Computed values

[HSE] monoclinic AgCNS, shear strain of +4.5% between the [010] and [100] directions: calculated lowest direct band-gap energy E_dir = 3.952 eV, strain-induced change in total energy = 1.050 meV atom⁻¹, τ = 0.414 GPa
[r²SCAN] tetragonal KNaZrCl6 (potassium sodium zirconium chloride) [I-4]: V/N = 27.4 A^3/atom
[GGA-PBEsol] tetragonal SrB2C2 [P4/mbm]: lowest zone-center optical phonon frequency (negative if imaginary) = 126.0 cm⁻¹
[rMS-RPBEl] Cd2Sn2SSe3 [P3m1]: electron effective mass m* = 0.69 m_0
[DFT-LDA] HfW [P21/m], on the lattice of TiW: calculated VBM–CBM gap = 0.00 eV
[LAK] orthorhombic MnFeInGa intermetallic [Pmmm], -2% equibiaxial strain in (010): calculated VBM–CBM gap = 0.00 eV
[GGA-PBEsol] hexagonal Ca5Mg intermetallic [P-62m]: V/N = 36.9 A^3/atom
[rev-vdW-DF2] Sr2SbAsH2 [Pm]: V/N = 24.3 A^3/atom
[GGA-PBEsol] rhombohedral Bi, +1.6% equibiaxial strain in (11-20): calculated VBM–CBM gap = 0.00 eV [measured: unstrained Bi (R-3m): smallest direct gap = 0.01 eV (0 K, L-point gap of a semimetal, indirect band overlap)]
[r2SCAN+D3(BJ)] hexagonal AgCN [P6mm]: ΔEf = 0.44 eV/atom [measured: AgCN (R3m): formation enthalpy = 146 kJ/mol (298 K)]
[GGA-PBEsol] monoclinic HgAg2GeSSe3 [Cm]: lowest zone-center optical phonon frequency (negative if imaginary) = 20.33 cm⁻¹
[r²SCAN] FeSi [Pm-3m], -2% biaxial strain in the (110) plane: density = 7.040 g/cc, ⟨dNN⟩ = 2.314 Å, shortest Fe nearest-neighbour distance = 2.314 Å, distance from Fe to its farthest first-shell neighbor = 2.373 Å, out-of-plane strain normal to (110) = 1.712 % [measured: unstrained FeSi (P213): density = 6.1 g/cm³]
[HSEsol] hexagonal ZrAl2 intermetallic [P6/mmm], -4.5% axial strain along [1-100] at fixed cross-section: calculated VBM–CBM gap = 0.00 eV [measured: unstrained ZrAl2 (P63/mmc): band gap = 0 eV (a metal, no gap)]
[HSE] triclinic Ga4Se3S5 [P1]: calculated lowest direct band-gap energy E_dir = 1.957 eV
[r²SCAN] Ba3Cr2S6 [I4/mmm]: density = 4.218 g/cc, ⟨dNN⟩ = 2.569 Å, unit cell dimension a = 4.723 Å, c lattice constant = 25.00 Å, Cr-site bond length averaged over the 5 nearest neighbours = 2.383 Å
[r²SCAN] monoclinic Ba2CaAl2As4 (barium calcium aluminum arsenide) [C2/m]: V/N = 27.1 A^3/atom
[DFT-LDA] orthorhombic Al2InNP2 [Imm2], +3% equibiaxial strain in (001): V/N = 18.2 A^3/atom
[DFT-LDA] trigonal CrZrAs2 (chromium zirconium arsenide) [P-3m1]: electronic density of states near the Fermi level (within about 0.4 eV) = 0.557 states/eV per atom, largest local spin magnetic moment μ_spin = 2.539 μ_B
[WC] AgInSn2 [P4/mmm]: calculated VBM–CBM gap = 0.00 eV
[GGA-PBEsol] tetragonal KRb3Sr4As4 (potassium rubidium strontium arsenide) [I4mm]: hole effective mass (harmonic mean over directions) = 0.776 m_0, G_Hill = 5.21 GPa, Hill-averaged Young's modulus = 14.31 GPa, elastic stiffness c11 = 33.36 GPa, elastic stiffness c12 = 6.11 GPa, elastic stiffness c13 = 14.87 GPa
[r²SCAN] trigonal Ag2GaInO4 (silver gallium indium oxide) [P-3m1]: V/N = 13.4 A^3/atom
[vdW-DF-C09] InGaPAs [Pmm2], -2.4% uniaxial strain along [001]: strain-induced change in total energy = 2.694 meV atom⁻¹, uniaxial stress σ (positive in tension) = -1.423 GPa
[GAM] gamma-Nb4N3: V/N = 12.0 A^3/atom
[PET-MAD-S 1.6 (machine-learned potential)] orthorhombic Hf2CoN (hafnium cobalt nitride) [Cmcm], -0.8% uniaxial deformation along [010]: strain-induced change in total energy = 0.719 meV atom⁻¹, uniaxial stress σ (positive in tension) = -2.102 GPa
[HSE] cubic La3AlO (lanthanum aluminum oxide) [Pm-3m], lattice fixed to that of La3SnO: calculated VBM–CBM gap = 0.00 eV
[HSE] cubic Rb2SCl6 [Fm-3m]: calculated lowest direct band-gap energy E_dir = 3.091 eV
[GGA-PBEsol] rhombohedral ZnAl2SnO6 (zinc aluminum tin oxide) [R3]: V/N = 9.8 A^3/atom
[optB88-vdW] rhombohedral BaSeSO6 [R3]: hole effective mass (harmonic mean over directions) = 1.950 m_0, elastic stiffness c11 = 0.27 GPa, elastic stiffness c12 = -2.89 GPa, elastic stiffness c13 = -4.51 GPa, elastic stiffness c33 = 11.35 GPa, elastic stiffness c44 = 6.35 GPa
[r²SCAN] tetragonal TaVGe (tantalum vanadium germanide) [P4/nmm]: electronic density of states near the Fermi level (within about 0.2 eV) = 0.559 states/eV per atom, direction-averaged Drude plasma frequency = 4.023 eV, in-plane Drude plasma frequency = 4.065 eV, intraband plasma frequency ωp (E ∥ c) = 3.936 eV, ⟨ρλ⟩ (orientational average) = 13.61 10⁻¹⁶ Ω m², product of resistivity and electron mean free path in the ab plane = 13.38 10⁻¹⁶ Ω m²
[GGA-PBEsol] monoclinic PbCd3S4 (lead cadmium sulfide) [Cm], lattice fixed to that of PbCd3Se4: lowest zone-center optical phonon frequency (negative if imaginary) = 32.52 cm⁻¹
[MACE-MPA-0 (machine-learned potential)] tetragonal AlIn2AsSb2 [I-4m2]: ΔEf = -0.17 eV/atom
[GGA-PBEsol] hexagonal ZnBaBO3F [P-6], +1% equibiaxial strain in (11-20): V/N = 13.6 A^3/atom [measured: unstrained ZnBaBO3F (P-6): volume = 13.59 Å³/atom (diffraction)]